Computed values

At the r2SCAN+U level, PdCrF6 (I4/m) shows a largest atomic moment of 2.38 μB, a magnetisation of 0.42 T and a lead of parallel spins over the best other order of 3 meV per magnetic atom. In the lab, Sr4Fe4O11 (Cmmm) shows an ordered moment of 3.55 μB (for Fe, the largest, as the other Fe site stays paramagnetic). At the r2SCAN+U level, Sr4Fe4O11 (I4/mmm) shows a largest atomic moment of 3.76 μB, a magnetisation of 0.00 T and a lead of parallel spins over the best other order of -105 meV per magnetic atom. According to r2SCAN, Ti4Fe3CoH (I4mm) has a largest atomic moment of 1.71 μB, a magnetisation of 0.23 T, a size of the spin polarisation at Fermi level of 27 % and a lead of parallel spins over the best other order of 26 meV per magnetic atom. According to r2SCAN, Gd2HfO5 (Cmcm) has a largest atomic moment of 6.83 μB, a magnetisation of 0.00 T and a lead of parallel spins over the best other order of -4 meV per magnetic atom. According to r2SCAN, U3As2N2 (R-3m) has a largest atomic moment of 2.30 μB, a magnetisation of 0.51 T, a size of the spin polarisation at Fermi level of 98 % and a lead of parallel spins over the best other order of 25 meV per magnetic atom. According to r2SCAN+rVV10, GaCrSe3 (R3m) (remark: the magnetic order is undecided) has a largest atomic moment of 2.94 μB, a magnetisation of 0.31 T and a lead of parallel spins over the best other order of 0.0 meV per magnetic atom. According to r2SCAN, Fe2Se3 (C2/m) has a largest atomic moment of 3.09 μB, a magnetisation of 0.00 T and a lead of parallel spins over the best other order of -354.9 meV per magnetic atom. At the r2SCAN level, Cu5Fe3S6Cl2 (P-4m2) shows a largest atomic moment of 3.38 μB, a magnetisation of 0.00 T and a lead of parallel spins over the best other order of -374 meV per magnetic atom. At the r2SCAN+rVV10 level, KMnO2 (P21/m) shows a largest atomic moment of 3.13 μB, a magnetisation of 0.00 T and a lead of parallel spins over the best other order of -81 meV per magnetic atom. At the r2SCAN+rVV10 level, RbRuBrF5 (P2_1/m) shows a largest atomic moment of 1.44 μB, a magnetisation of 0.00 T and a lead of parallel spins over the best other order of -73.1 meV per magnetic atom. At the r2SCAN+U level, GaMoO(PO4)2 (P4cc) (remark: the magnetic order is undecided) shows a largest atomic moment of 0.43 μB, a magnetisation of 0.00 T and a lead of parallel spins over the best other order of -1 meV per magnetic atom. According to r2SCAN+U, Mo2O5 (P2_1/m) has a largest atomic moment of 1.50 μB, a magnetisation of 0.00 T and a lead of parallel spins over the best other order of -9 meV per magnetic atom. According to r2SCAN+U, LiCr2F6 (P42nm) has a largest atomic moment of 3.10 μB, a magnetisation of 0.00 T and a lead of parallel spins over the best other order of -1.1 meV per magnetic atom. According to r2SCAN+U, LiMgFeF6 (P312) has a largest atomic moment of 4.09 μB, a magnetisation of 0.00 T and a lead of parallel spins over the best other order of -1 meV per magnetic atom. According to r2SCAN+U, FeGeVO5 (C2/c) has a largest atomic moment of 3.98 μB, a magnetisation of 0.37 T and a lead of parallel spins over the best other order of -92 meV per magnetic atom. According to r2SCAN, BaLaCu4O8 (I-4) has a largest atomic moment of 0.17 μB, a magnetisation of 0.07 T, a size of the spin polarisation at Fermi level of 100 % and a lead of parallel spins over the best other order of 6 meV per magnetic atom.